DFT results

| crystal | space group | functional | volume per atom [Å3/atom] | measured |
|---|---|---|---|---|
| SrSnO3 | Imma | HSE06 hybrid DFT | 13.2 | SrSnO3 (Pnma): volume = 13.13 Å³/atom (diffraction) |
| Ag2BaSiS4 | I222 | r2SCAN+rVV10 | 22.6 | - |
| NaBaBN2 | P4/nmm | r2SCAN meta-GGA | 17.5 | - |
| PTeO4F | Ima2 | r2SCAN+rVV10 | 14.1 | - |
| CdCaSbBr | P-3m1 | HSE06+D3 | 29.0 | - |
| CsCdBi | P63/mmc | r2SCAN+rVV10 | 42.2 | - |
| chromium diphosphide | C2/m | r2SCAN+rVV10 | 12.4 | - |
| NiAs-type MgTe | P63/mmc | r2SCAN+rVV10 | 26.0 | MgTe (P63mc): volume = 33.00 Å³/atom (diffraction) |
| NbTlSeBr4 | C2 | r2SCAN meta-GGA | 32.7 | - |
| cesium sodium yttrium chloride | Fm-3m | r2SCAN+rVV10 | 30.1 | volume = 30.97 Å³/atom (diffraction) |
| GaHgAgSe3 | C2221 | r2SCAN+rVV10 | 25.3 | - |
| IrPd2Te6 | P-31m | r2SCAN+rVV10 | 24.4 | - |
| 2H-tungsten disulphide | P63/mmc | rev-vdW-DF2 | 18.0 | volume = 17.68 Å³/atom (diffraction) |
| In2HgSe2 | R-3m | r2SCAN+rVV10 | 30.8 | - |
| SrP2 | P21/m | r2SCAN+rVV10 | 25.6 | - |
| BeSc2BS | P-6m2 | r2SCAN meta-GGA | 14.2 | - |
| AlIr3Mg2 | P63/mmc | r2SCAN meta-GGA | 15.9 | - |
| bromine chloride | Cmcm | r2SCAN+D4 | 29.3 | - |
| Ir2Tc | P2/m | r2SCAN meta-GGA | 14.2 | - |
| V2CsSbO8 | P21/c | r2SCAN meta-GGA | 16.4 | - |
| Mn3BN | Cmcm | r2SCAN meta-GGA | 9.8 | - |
| RhLiNa2H6 | P-3m1 | r2SCAN+rVV10 | 11.3 | - |
| ScKCs2F6 | Fm-3m | r2SCAN meta-GGA | 19.3 | - |
| lithium fluoride | P42/mnm | r2SCAN+rVV10 | 10.2 | LiF (Fm-3m): volume = 8.17 Å³/atom (diffraction) |
| NH4GeBr3 | R3 | r2SCAN+rVV10 | 19.5 | - |
| elpasolite YNaCs2Br6 | Fm-3m | r2SCAN+rVV10 | 35.2 | volume = 36.12 Å³/atom (diffraction) |
| Sc6Rh30Ge19 | P-3 | r2SCAN meta-GGA | 15.3 | - |
| Ti2InNaO6 | Pmn21 | r2SCAN meta-GGA | 10.7 | - |
| GaTeCl | Pmn21 | r2SCAN+D4 | 30.7 | GaTeCl (Pnnm): volume = 28.80 Å³/atom (diffraction) |
| Ti2PbSrO6 | Pmc21 | r2SCAN meta-GGA | 12.3 | - |
| MgNb2O6 | Pbcn | HSE06 hybrid DFT | 11.3 | volume = 11.31 Å³/atom (diffraction) |
| ordered Hf0.5Zr0.5SeS2 | Pm | r2SCAN+rVV10 | 21.6 | - |